DFT results

rock-salt zirconium(IV) carbide in Fm$\bar{3}$m (16 GPa) was studied in PBEsol, where its a-axis length equals 4.579 Å, its crystallographic density D$_{x}$ equals 7.142 g/cm³, its mean nearest-neighbor separation equals 2.289 Å, its distance from carbon to the closest atom in its first coordination shell equals 2.289 Å, its longest C–neighbour distance in the first coordination sphere equals 2.289 Å and its volume change equals -5.837 %. Measurements on ZrC (Fm-3m) at ambient pressure find a density of 6730 kg/m³, or 6.73 g/cm³. Measurements on ZrC (cubic, Fm-3m) at ambient pressure find a = 4.698 Å.
Within PBEsol, rutile ZnF2 in P42/mnm is found to have an a-axis length of 4.719 Å, a lattice parameter c of 3.129 Å, a crystallographic density D$_{x}$ of 4.928 g/cm³, a mean nearest-neighbor separation of 2.028 Å, a distance from fluorine to the closest atom in its first coordination shell of 2.028 Å and a longest F–neighbour distance in the first coordination sphere of 2.040 Å. Experiment gives it a = 4.703, c = 3.133 Å (tetragonal) and a density of 4.95 g/cm³ (tetragonal).
Within PBEsol, wurtzite magnesium selenide in P6$_{3}$mc is found to have an a-axis length of 4.220 Å, a lattice parameter c of 6.782 Å, a crystallographic density D$_{x}$ of 3.280 g/cm³, a mean nearest-neighbor separation of 2.569 Å, a distance from selenium to the closest atom in its first coordination shell of 2.569 Å and a longest Se–neighbour distance in the first coordination sphere of 2.576 Å. Measurements on it find a = 4.145, c = 6.723 Å (hexagonal). Measurements on MgSe (rock salt, Fm-3m) find a density of 4.21 g/cm³.
Within PBEsol, 2H-zinc(II) sulfide ((11$\bar{2}$0) plane strained biaxially by -3%) is found to have an a-axis length of 3.723 Å, a lattice parameter c of 6.016 Å, a crystallographic density D$_{x}$ of 4.355 g/cm³, a mean nearest-neighbor separation of 2.288 Å, a distance from zinc to the closest atom in its first coordination shell of 2.288 Å and a longest Zn–neighbour distance in the first coordination sphere of 2.304 Å. In the lab, unstrained ZnS (wurtzite 2H, P63mc) shows a density of 4.09 g/cm³ (X-ray density). In the lab, unstrained ZnS (wurtzite, P63mc) shows a = 3.819, c = 6.246 Å.
Within PBEsol, wurtzite zinc monoxide in P6$_{3}$mc (+0.75% [0001] uniaxial strain) is found to have an a-axis length of 3.223 Å, a lattice parameter c of 5.255 Å, a crystallographic density D$_{x}$ of 5.717 g/cm³, a mean nearest-neighbor separation of 1.971 Å, a distance from zinc to the closest atom in its first coordination shell of 1.971 Å and a longest Zn–neighbour distance in the first coordination sphere of 1.978 Å. When unstrained ZnO (hexagonal, P63mc) is measured, the density is 5.606 g/cm³ (293 K). When unstrained ZnO (wurtzite, P63mc) is measured, a = 3.25, c = 5.213 Å (298 K).
Ag1 Mo3 in Pm$\bar{3}$m was studied in PBEsol, where its a-axis length equals 3.947 Å, its crystallographic density D$_{x}$ equals 10.69 g/cm³ and its mean nearest-neighbor separation equals 2.791 Å.
Within PBEsol, antifluorite dilithium sulfide is found to have an a-axis length of 5.655 Å, a crystallographic density D$_{x}$ of 1.688 g/cm³, a mean nearest-neighbor separation of 2.449 Å and an average distance between S and its 8 nearest neighbours of 2.449 Å. In experiments on Li2S (Fm-3m), a = 5.71 Å (fluorite, X-ray diffraction) and the density is 1.66 g/cm³ (given as specific gravity).
alpha-GeTe in R3m (+1% biaxial strain in the (11-20) plane) was studied in PBEsol, where its a-axis length equals 4.186 Å, its lattice parameter c equals 10.57 Å, its crystallographic density D$_{x}$ equals 6.261 g/cm³, its mean nearest-neighbor separation equals 2.827 Å, its distance from germanium to the closest atom in its first coordination shell equals 2.827 Å and its longest Ge–neighbour distance in the first coordination sphere equals 3.170 Å. When unstrained GeTe (R3m) is measured, a = 4.162, c = 10.672 Å (polycrystal, 295 K, XRD) and the density is 6.14 g/cm³.
Within PBEsol, β-brass (CuZn) in Pm-3m is found to have an a-axis length of 2.906 Å, a crystallographic density D$_{x}$ of 8.722 g/cm³ and a mean nearest-neighbor separation of 2.517 Å. When it is measured, a = 2.94 Å (β', B2, phase below 450 °C) and the density is 8.32 g/cm³ (zhanghengite, calculated from X-ray cell).
Within PBEsol, GaAlN2 in P3m1 (+3% biaxial strain in the (0001) plane) is found to have an a-axis length of 3.240 Å, a lattice parameter c of 5.016 Å, a crystallographic density D$_{x}$ of 4.541 g/cm³, a mean nearest-neighbor separation of 1.931 Å, a distance from gallium to the closest atom in its first coordination shell of 1.968 Å and a longest Ga–neighbour distance in the first coordination sphere of 1.968 Å.
Ru1 Si1 V1 in F$\bar{4}$3m was studied in PBEsol, where its a-axis length equals 5.657 Å, its crystallographic density D$_{x}$ equals 6.607 g/cm³ and its mean nearest-neighbor separation equals 2.450 Å.
Within PBEsol, Pt1 Si1 Zr1 in Pnma is found to have an a-axis length of 6.579 Å, a lattice constant b of 3.889 Å, a lattice parameter c of 7.537 Å, a crystallographic density D$_{x}$ of 10.83 g/cm³ and a mean nearest-neighbor separation of 2.564 Å. In the lab, it shows a = 6.597, b = 3.902, c = 7.54 Å (powder XRD, on the paper's own axes).
wurtzite ZnTe in P63mc (+0.8% uniaxial strain along [0001]) was studied in PBEsol, where its a-axis length equals 4.262 Å, its lattice parameter c equals 7.085 Å, its crystallographic density D$_{x}$ equals 5.751 g/cm³, its mean nearest-neighbor separation equals 2.622 Å, its distance from zinc to the closest atom in its first coordination shell equals 2.622 Å and its longest Zn–neighbour distance in the first coordination sphere equals 2.636 Å. Experimentally, unstrained ZnTe (wurtzite, P63mc) has a = 4.31, c = 7.09 Å (298 K). Experimentally, unstrained ZnTe (zincblende, F-43m) has a density of 5.7 g/cm³.
Within PBEsol, zinc-blende cadmium(II) sulfide in F$\bar{4}$3m (8 GPa) is found to have an a-axis length of 5.629 Å, a crystallographic density D$_{x}$ of 5.382 g/cm³, a mean nearest-neighbor separation of 2.437 Å, a distance from cadmium to the closest atom in its first coordination shell of 2.437 Å, a longest Cd–neighbour distance in the first coordination sphere of 2.437 Å and a volume change of -9.701 %. As measured, CdS (cubic, F-43m) at ambient pressure has a density of 4.82 g/cm³. As measured, CdS (zincblende, F-43m) at ambient pressure has a = 5.82 Å (300 K).
Within PBEsol, silver indium ditelluride chalcopyrite is found to have an a-axis length of 6.431 Å, a lattice parameter c of 12.77 Å, a crystallographic density D$_{x}$ of 6.011 g/cm³ and a mean nearest-neighbor separation of 2.762 Å. Experimentally, AgInTe2 (I-42d) has a = 6.457, c = 12.652 Å (chalcopyrite, powder X-ray diffraction) and a density of 6.12 g/cm³ (chalcopyrite, X-ray).
Within PBEsol, rock-salt sodium fluoride in Fm$\bar{3}$m is found to have an a-axis length of 4.646 Å, a crystallographic density D$_{x}$ of 2.782 g/cm³, a mean nearest-neighbor separation of 2.323 Å, a distance from sodium to the closest atom in its first coordination shell of 2.323 Å and a longest Na–neighbour distance in the first coordination sphere of 2.323 Å. Experiment gives it a = 4.62 Å (cubic) and a density of 2.76 g/cm³.